Calculated properties

compound & symmetry & case & functional & remark & result & experimental value \\
\hline
Sn4Ge2STe5 & P3m1 & - & DFT (PBEsol) & - & computed widest gap near the Fermi level 0.207 eV; computed gap between filled and empty levels 0.207 eV & - \\
TiSi7C8 & Cm & P substituting for C (site 6 of 8), 1 in 16 & r²SCAN+rVV10 & - & net spin moment of the cell 0.935 μB; largest spin moment on one atom 0.319 μB & - \\
Sn3Pt2S10 & C2/m & 2D slab, 1-layer-thick film & rVV10 & doubtful & mean electron mass 0.62 electron masses & - \\
Ca2Zn7Al & P-4m2 & neutral interstitial Ca, 30-atom supercell & r2SCAN meta-GGA & - & density of states within about 0.4 eV of the Fermi level 0.391 states/eV per atom & - \\
Nb3WNi4Ge4 & Pm & - & r²SCAN-L & doubtful: it includes the strain energy of another functional's geometry & energy of formation -0.4 eV per atom & - \\
ordered W0.25Mo0.75S1.5Se0.5 & Imm2 & neutral S vacancy (site 2 of 3), vs. pure elements, 24 atoms/cell & DFT-LDA & doubtful: it includes the strain energy of another functional's geometry & defect formation energy 3.9 eV & - \\
Cu2SiSeTe2 & Cmc2_1 & (110) facet, 12.1 Å thick & r2SCAN meta-GGA & - & mean distance to the nearest neighbour 2.408 Å; distance between the film's outermost nuclei 10.68 Å; shortest distance between two atoms 2.245 Å & - \\
WRh3 & P6_3/mmc & Na on the W site, 1/6 substitution & vdW-DF-cx & - & density of states within about 0.4 eV of the Fermi level 0.751 states/eV per atom & - \\
ordered Cd0.2Zn0.8S & Cm & neutral S vacancy (site 2 of 5), 30-atom supercell & GW (G₀W₀@PBEsol) & - & computed widest gap near the Fermi level 2.725 eV; computed gap between filled and empty levels 2.725 eV & Cd0.2Zn0.8S (alloy, F-43m): band gap = 3.25 eV (film, 190 nm, optical absorption) \\
Sc3FeSi3 & C2/m & Co substituting for Fe, 1 in 6 & HSE06 hybrid DFT & - & density of states within about 0.4 eV of the Fermi level 0.407 states/eV per atom & - \\
CoO8Cl2 & R-3 & 2D slab, 2-layer-thick film & r²SCAN+rVV10 & - & net moment 0.3 μB per atom & - \\
Ca4CuGa & I422 & - & DFT (PBEsol) & - & density of states within about 0.4 eV of the Fermi level 0.899 states/eV per atom & - \\
Zr3TiVGe3 & P-31m & As on the Ge site, 1/12 substitution & HSE06 hybrid DFT & - & density of states within about 0.4 eV of the Fermi level 0.377 states/eV per atom & - \\
Sb3Te2Se2 & C2/m & (010) facet, 10.7 Å thick & HISS & doubtful: it includes the strain energy of another functional's geometry & surface energy 0.2 J/m² & - \\
PdNi3N & C2/m & neutral Ni vacancy (site 1 of 3), vs. pure elements, 30 atoms/cell & N12 & doubtful: it includes the strain energy of another functional's geometry & defect formation energy 1.3 eV & - \\
V5Cr6MoGe4 & C2 & - & MACE-MPA-0 (machine-learned potential) & - & volume 13 Å³ per atom & - \\
Hg2Zn2STe3 & Cm & Al substituting for Zn (next to 4 Te), 1 in 8 & r2SCAN meta-GGA & - & computed gap between filled and empty levels 0.000 eV & - \\
ScAuO3 & Cmmm & neutral Sc vacancy, 30-atom supercell & r2SCAN meta-GGA & - & mean outward shift of the defect site's first shell of neighbours 0.182 Å; largest shift of a host atom 0.311 Å & - \\
CsPbCl2Br & P4/mbm & - & HSE06 hybrid DFT & - & lattice constant a 7.872 Å; lattice constant c 6.050 Å; density 4.348 g/cm³; mean distance to the nearest neighbour 3.063 Å; shortest distance between two atoms 2.876 Å & - \\
Hf4ZrCN4 & I4mm & neutral C vacancy, 50-atom supercell & AM05 & - & density of states within about 0.4 eV of the Fermi level 0.279 states/eV per atom & - \\
ordered Ba0.2Ca0.8Te0.2Se0.8 & C2/m & - & AK13 & doubtful & mean electron mass 0.54 electron masses & - \\
Zr2Ta3Ge4 & P2_1/c & (010) facet, 6.9 Å thick & r2SCAN meta-GGA & - & mean distance to the nearest neighbour 2.630 Å; distance between the film's outermost nuclei 5.636 Å; shortest distance between two atoms 2.528 Å & - \\
MgZnS2 & Pmn21 & - & WC & - & computed smallest direct gap 2.526 eV & - \\
K4AuCuAs2 & C2/m & - & r2SCAN meta-GGA & - & mean electron mass 0.39 electron masses & - \\
Ba2Pd6BSb & C2/m & - & MS0 & - & density of states within about 0.4 eV of the Fermi level 0.492 states/eV per atom & - \\
Mg5Pd & P31m & neutral Mg antisite on the Pd site, 72-atom cell, Mg-rich growth conditions & r2SCAN meta-GGA & - & defect formation energy 0.0 eV & - \\
Ca2Zr3O8 & C2/m & (100) surface, 5.2 Å film & SevenNet-l3i5 (machine-learned potential) & - & surface energy 0.7 J/m² & - \\
Sr2MnTe2F2 & P-4m2 & - & r²SCAN+rVV10 & - & computed widest gap near the Fermi level 1.936 eV; computed gap between filled and empty levels 1.936 eV & - \\
V2MoSi & P42/mmc & - & r²SCAN+SOC & - & energy of formation -0.5 eV per atom & - \\
BaMgS2O8 & R-3 & V substituting for S, 16.7% V & r2SCAN meta-GGA & - & lattice constant a 4.958 Å; lattice constant c 21.96 Å; mean distance from the doped site to its 4 nearest neighbours 1.709 Å; change in volume per atom 1.918 % & - \\
ordered In0.4Al0.6P0.6As0.4 & Cm & - & HSE06 hybrid DFT & - & volume 23 Å³ per atom & - \\
Co2PtNi2 & C2/m & - & PET-OMat-S (machine-learned potential) & - & bulk modulus 169 GPa & - \\